Formula, Symmetry, Case, Theory, Remark, Result, observed
orthorhombic ZrSiO4, Pnc2, on the lattice of TiSiO4, HSE06, -, theoretical smallest direct gap 6.202 eV, -
tetragonal PtS, P4_2/m, "-4.5% uniaxial strain along [110], other dimensions held", MS-PBEl, -, theoretical smallest direct gap 0.370 eV, "PtS (tetragonal, B17, P42/mmc): band gap = 0.64 eV (polycrystal, thermal gap, p-type)"
orthorhombic Mg3ZnSe4, Cmmm, -, vdW-DF3-opt2, -, theoretical smallest direct gap 0.590 eV, -
rhombohedral BeHg2ZnTe4, R3m, -, B3PW91, -, theoretical smallest direct gap 1.098 eV, -
rhombohedral B2PSb, R3m, +1% uniaxial strain along [0001], r2SCAN, -, theoretical smallest direct gap 1.209 eV, -
tetragonal BeMgSn2Sb4, I-42m, -, HSE06, -, theoretical smallest direct gap 0.477 eV, -
monoclinic CsPdCl3, C2/m, on the lattice of CsPdBr3, rSCAN, -, theoretical smallest direct gap 1.788 eV, -
In3Ga2AsSb4, R3m, "-2.25% uniaxial strain along [0001], other dimensions held", HISS+SOC, -, "theoretical smallest direct gap 0.305 eV; energy relative to the unstrained cell 5.873 meV/atom; uniaxial stress, positive in tension -2.760 GPa", -
rhombohedral BaMg2As2O8, R-3, -, HSE06, -, theoretical smallest direct gap 5.759 eV, -
orthorhombic YGaAl2N4, Pmm2, -, HSE06, -, theoretical smallest direct gap 3.650 eV; hole mass (harmonic mean over directions) 1.523 m_e; shear modulus (Hill average) 68.72 GPa; Young's modulus (Hill average) 181.9 GPa; Poisson's ratio (Hill average) 0.324; longitudinal speed of sound in a polycrystal 7.617 km/s, -
rock-salt TlI, -, -, SOGGA, -, theoretical smallest direct gap 1.681 eV, TlI (Cmcm): band gap = 2.79 eV
trigonal Hf2SnS3Se3, P3m1, -, BEEF-vdW, -, theoretical smallest direct gap 0.916 eV, -
AuAgCl6, R-3, -, N12, -, theoretical smallest direct gap 0.567 eV, -
orthorhombic GeSi5C6, Pmm2, -, HSE06, -, theoretical smallest direct gap 2.234 eV, -
orthorhombic CuGaSeTe, I2_12_12_1, -, PBEsol, doubtful: the gap is so narrow that the bands may be crossed or inverted, theoretical smallest direct gap 0.113 eV, "CuGaSeTe (I-42d): band gap = 1.5 eV (film, optical transmittance and reflectance)"
trigonal NaCaScF6, P3, -, HSE06, -, theoretical smallest direct gap 8.864 eV, -